{"formula": "Zr3PbO4F6", "sg": "Fm-3m, cubic", "case": "under biaxial strain of +0.75% in the (001) plane", "xc": "CHGNet 0.3.0 (machine-learned potential)", "V/N [Å³/atom]": 12.3}
{"formula": "SnLi2N2", "sg": "P-3m1, trigonal", "case": "+2.25% [0001]/[1-100] shear strain", "xc": "DFT (PBE)", "calculated bandgap [eV]": 2.09}
{"formula": "SnGaCu", "sg": "I4mm, tetragonal", "xc": "PET-OMat-S (machine-learned potential)", "lowest Γ-point phonon frequency excluding acoustic modes (imaginary reported as negative) [cm⁻¹]": 27.47}
{"formula": "GeO", "case": "two-dimensional structure", "xc": "rev-vdW-DF2", "remark": "doubtful: it relaxed to a cell whose proportions differ from the given one's by over 8%", "calculated lowest direct bandgap [eV]": 3.197}
{"formula": "Al3NPSb", "sg": "Cm, monoclinic", "xc": "MS2", "DOS near EF (about ±0.2 eV) [states/eV per atom]": 0.137}
{"formula": "SnGeSeTe", "sg": "Pmc2_1, orthorhombic", "case": "under biaxial strain of +2% in the (100) plane", "xc": "rev-vdW-DF2", "calculated bandgap [eV]": 0.19}
{"formula": "ZnS", "sg": "P6_3mc, hexagonal", "case": "uniaxial strain ε = +0.75% along [0001]", "xc": "Stillinger-Weber (force field)", "total energy per atom referenced to zero strain [meV atom⁻¹]": 0.216, "uniaxial stress (tension positive) [GPa]": 0.469}
{"formula": "HfZrO4", "sg": "P4/mmm", "xc": "GW (G0W0 from PBE)", "calculated lowest direct bandgap [eV]": 4.787}
{"formula": "InGaAl2N4", "sg": "P3m1", "xc": "DFT (PBEsol)", "cell parameter a [Å]": 3.222, "lattice parameter c [Å]": 21.13, "density [g/cm^3]": 5.149, "mean nearest-neighbor separation [Å]": 1.929}
{"formula": "Si11GeN16", "sg": "P1, triclinic", "case": "uniaxial strain ε = +2% along [001]", "xc": "r2SCAN meta-GGA", "cell parameter a [Å]": 5.625, "lattice parameter b [Å]": 7.786, "lattice parameter c [Å]": 7.938, "density [g/cm^3]": 3.360, "mean nearest-neighbor separation [Å]": 1.734, "minimum first-shell distance around N [Å]": 1.717}
{"formula": "CrTi2N3", "sg": "P-3m1, trigonal", "xc": "DFT-LDA", "remark": "doubtful: it includes the strain energy of another functional's geometry", "formation enthalpy [eV atom⁻¹]": -1.78}
{"formula": "Bi2SbSe3", "sg": "P-3m1, trigonal", "xc": "rSCAN", "remark": "doubtful", "electronic density of states at the Fermi level N(EF) [states/eV per atom]": 0.469}
{"formula": "KLiTa2O6", "sg": "R3", "case": "+1% uniaxial strain along [0001]", "xc": "HSE06@PBE", "calculated bandgap [eV]": 4.66}
{"formula": "CdCl2-type NiI2", "sg": "R-3m", "xc": "rev-vdW-DF2", "magnetic moment [μB per atom]": 0.00}
{"formula": "TaScSr2O6", "sg": "P4/mmm, tetragonal", "xc": "r2SCAN meta-GGA", "density [g/cm^3]": 6.172, "mean nearest-neighbor separation [Å]": 2.136, "cell parameter a [Å]": 4.045, "lattice parameter c [Å]": 8.174, "mean Sc-site bond distance (CN = 6) [Å]": 2.064}
{"formula": "Zr2CaBaO6", "sg": "Pmm2, orthorhombic", "xc": "rigid-ion Morse (force field)", "bulk modulus B0 [GPa]": 170}
{"formula": "GaS", "sg": "R-3m", "case": "-1.2% biaxial strain in the (0001) plane", "xc": "SevenNet-0+D3(BJ) (machine-learned potential)", "remark": "without LO-TO splitting", "highest-frequency Γ mode without LO–TO splitting [cm⁻¹]": 346, "experiment": "GaS (3R rhombohedral R-3m): highest zone-centre phonon = 362 cm⁻¹ (film, Raman)"}
{"formula": "In3NPAs", "sg": "P3m1, trigonal", "xc": "DFT (PBEsol)", "V/N [Å³/atom]": 22.7}
{"formula": "CuAu-ordered Ga2SbAs", "case": "under biaxial strain of -0.8% in the (100) plane", "xc": "optB88-vdW", "V/N [Å³/atom]": 27.0}
{"formula": "SnSi2CGe2", "sg": "Imm2, orthorhombic", "xc": "DFT-LDA", "remark": "doubtful: the k-mesh, or the interpolation on it, may be too coarse", "DOS near EF (about ±0.2 eV) [states/eV per atom]": 0.229}
{"formula": "GeSb2STe3", "case": "two-dimensional structure, uniaxial strain of -1.5% in the sheet plane, transverse to the shortest primitive vector", "xc": "HSE03", "remark": "doubtful", "ionization potential (IP) [eV]": 5.14}
{"formula": "Ge3Si3N8", "sg": "P-6, hexagonal", "case": "under biaxial strain of +2.4% in the (0001) plane", "xc": "HSE06 hybrid DFT", "calculated bandgap [eV]": 4.15}
{"formula": "CdZn3Te4", "sg": "P-43m, cubic", "xc": "DFT-LDA", "GH [GPa]": 19.78, "Young's modulus E in the Hill approximation [GPa]": 52.76, "elastic stiffness coefficient c11 [GPa]": 70.01, "elastic stiffness coefficient c12 [GPa]": 44.31, "elastic stiffness coefficient c44 [GPa]": 26.41}
{"formula": "β-CuI", "sg": "P-3m1, trigonal", "xc": "DFT-LDA", "formation enthalpy [eV atom⁻¹]": -0.37, "experiment": "CuI (marshite, F-43m): formation enthalpy = -67.8 kJ/mol, or -0.351 eV/atom (298 K)"}